Task: estimate the SevenNet-l3i5 (machine-learned potential) result for MnCoB2 (Pmn21) (remark: without LO-TO splitting).
Answer: highest-frequency Γ mode without LO–TO splitting 647 cm-1

Q: What does DFT-LDA give for PtTe (R-3m) (+3% uniaxial strain along [1-100], other dimensions held)?
A: The D(E) averaged from about 0.2 eV below to about 0.2 eV above E_F is 0.496 states/eV per atom, the Fermi velocity averaged over the Fermi surface is 7.544 10⁵ m/s, the strain energy per atom is 9.233 meV/atom and the σ_uniaxial (tensile > 0) is 4.235 GPa.

Task: estimate the PET-MAD-S 1.6+D3(BJ) (machine-learned potential) result for ordered W₀.₂₅Mo₀.₇₅Se₂ (Pmm2) (+3.6% shear strain between [100] and [010]).
Answer: strain energy per atom 0.948 meV/atom and stress in shear 0.369 GPa

Q: What does HSE06@PBE give for a 2D slab of ordered MoS₁.₅Te₀.₅ (-3% biaxial strain in its plane)?
A: The EA is 3.51 eV.

Task: estimate the DFT (r2SCAN) result for As2 Nb1 O10 Ta1 (Pm) (on the lattice of TaNbV2O10) (remark: doubtful: the result may have an error that comes from the set-up or the analysis).
Answer: average distance from the As site to the atoms in its nearest-neighbour shell 1.858 angstrom

Task: estimate the PET-OMat-S+D3(BJ) (machine-learned potential) result for zinc-blende GaSb (F-43m).
Answer: modulus of rigidity (Hill average) 30.75 GPa, Young's modulus E in the Hill approximation 76.18 GPa, C11 76.79 GPa, C12 34.56 GPa, C44 39.55 GPa and Poisson's ratio from the Hill-averaged bulk and shear moduli 0.239
Experimentally, it has a shear modulus of 35.4 GPa (zincblende, isotropic polycrystal average), a Young's modulus of 85 GPa (polycrystal, 298 K), a C11 of 88.39 GPa (298 K, ultrasonic wave velocities), a C12 of 40.33 GPa (single crystal, 293 K, ultrasonic), a C44 of 44.8 GPa (302 K, ultrasonic pulse-echo) and a Poisson's ratio of 0.3 (sphalerite).

Task: estimate the DFT (PBEsol) result for Ag3 Eu1 Hg2 (Cmmm).
Answer: formation energy per atom -0.22 eV atom⁻¹

Task: estimate the HSE06@PBE result for Hf1 S2 Se2 Zr1 (P3̄m1) (+2% uniaxial strain along [1-100]).
Answer: computed minimum direct energy gap 1.609 eV

Task: estimate the GFN1-xTB (tight binding) result for Al1 As6 Ga7 Sb2 (R3).
Answer: V/N 22.7 Å³/atom

Task: estimate the PBE+D3(BJ) result for As1 Se4 V1 (P6̄m2).
Answer: D(E) averaged from about 0.2 eV below to about 0.2 eV above E_F 0.340 states/eV per atom, degree of spin polarisation around E_F -23.94 % and max. atomic spin moment m_s 0.910 μ_B

Task: estimate the SevenNet-0+D3(BJ) (machine-learned potential) result for Bi1 C2 V1 (P6₃mc) (+1.2% biaxial strain in the (0001) plane) (remark: doubtful: it relaxed to a cell whose proportions differ from the given one's by over 8%).
Answer: V/N 14.8 Å³/atom

Q: What does DFT (r2SCAN) give for FeB₂ (iron diboride) (P6/mmm) (+2.4% uniaxial strain along [0001])?
A: The computed energy gap is 0.00 eV.

Task: estimate the DFT (r2SCAN) result for L10 CoPt (P4/mmm) (spins alternating (001) planes).
Answer: magnetic moment per atom 0.00 Bohr magnetons per atom
When CoPt (P4/mmm) is measured, the net moment is 1.2 μB/atom.

Task: estimate the PBEsol+U result for Cd1 Cr4 Mg1 Se8 (F4̄3m) (spins alternating (001) planes).
Answer: magnetic moment per atom 0.00 Bohr magnetons per atom

Task: estimate the DFT (PBEsol) result for gamma-germanium nitride (Fd3̄m) (at 6 GPa).
Answer: electron effective mass m* 0.38 m0

Task: estimate the DFT (PBE) result for Cr4 Ge1 S8 (F4̄3m) (remark: doubtful: the run may have ended in a false, metastable or unconverged electronic or spin state).
Answer: V/N 16.2 Å³/atom